{"formula": "monoclinic ordered Zr0.5Ti0.5O2", "sg": "Cm", "case": "vanadium dopant on a titanium site (4-fold site), 25% V", "xc": "PBEsol", "computed largest energy gap near the Fermi level [eV]": 1.924, "computed occupied-unoccupied gap [eV]": 0.566, "lab value": "undoped Zr0.5Ti0.5O2 (alloy, Pbcn): band gap 3.65 eV (diffuse reflectance at room temperature)"}
{"formula": "rhombohedral AlN4Sc2Y", "sg": "R3m", "case": "neutral vacancy on the scandium sublattice (V_Sc) (site 2 of 2), 32-atom cell", "xc": "LDA", "remark": "doubtful", "net μ_spin per cell [μ_B]": 0.239, "maximum spin magnetic moment on a single atom [μ_B]": 0.052}
{"formula": "orthorhombic Al3Ni2Ru", "sg": "Cmmm", "xc": "PET-OMat-S (machine-learned potential)", "atomic volume [Å^3/atom]": 12.6}
{"formula": "orthorhombic ordered W0.75Mo0.25Te2", "sg": "Pmm2", "case": "neutral vacancy on the tungsten sublattice (V_W) (site 1 of 3), 24-atom cell, from the pure elements", "xc": "PBE", "remark": "doubtful: it includes the strain energy of another functional's geometry", "formation energy [eV]": 2.12}
{"formula": "(10-10) wurtzite indium(III) antimonide surface", "sg": "P6_3mc", "case": "11.9 Å film", "xc": "r²SCAN", "surface formation energy [J/m2]": 0.38}
{"formula": "(010) monoclinic As4HfMo surface", "sg": "Cm", "case": "5.0 Å film", "xc": "r²SCAN", "remark": "doubtful: it includes the strain energy of another functional's geometry", "surface formation energy [J/m2]": 1.57}
{"formula": "hexagonal N2NbV", "sg": "P-6", "xc": "PET-OMat-S (machine-learned potential)", "G_VRH [GPa]": 149.1, "Young's modulus (Voigt–Reuss–Hill average) [GPa]": 382.5, "elastic constant C11 [GPa]": 465.9, "elastic constant C12 [GPa]": 226.8, "elastic constant C13 [GPa]": 169.2, "elastic constant C33 [GPa]": 581.7}
{"formula": "hexagonal MoNbS2Se2", "sg": "P-6m2", "case": "bismuth dopant on a sulfur site (Bi_S), 12.5% Bi", "xc": "PBE+D3(BJ)", "mean density of states in a window of roughly ±0.4 eV centred on EF [states/eV per atom]": 0.503}
{"formula": "(100) alpha-cristobalite-like carbon dioxide surface", "case": "6.1 Å film", "xc": "LDA", "computed lowest direct bandgap [eV]": 4.909}
{"formula": "rhombohedral C2HfSi", "sg": "R3m", "case": "tantalum dopant on a hafnium site (Ta_Hf), 1 in 7", "xc": "r²SCAN", "unit-cell parameter a [Å]": 3.286, "length of lattice vector c [Å]": 16.66, "average of the 4 shortest interatomic distances from the doping site [Å]": 2.047, "atomic volume change ΔΩ/Ω0 [%]": -0.900}
{"formula": "NiAgCu2", "sg": "P4mm", "xc": "PBEsol", "remark": "without LO-TO splitting", "highest optical phonon frequency at Γ [cm⁻¹]": 259}
{"formula": "monoclinic ordered Sn0.3Si0.7", "sg": "Cm", "xc": "r²SCAN", "unit-cell parameter a [Å]": 7.082, "lattice constant b [Å]": 4.089, "length of lattice vector c [Å]": 16.93}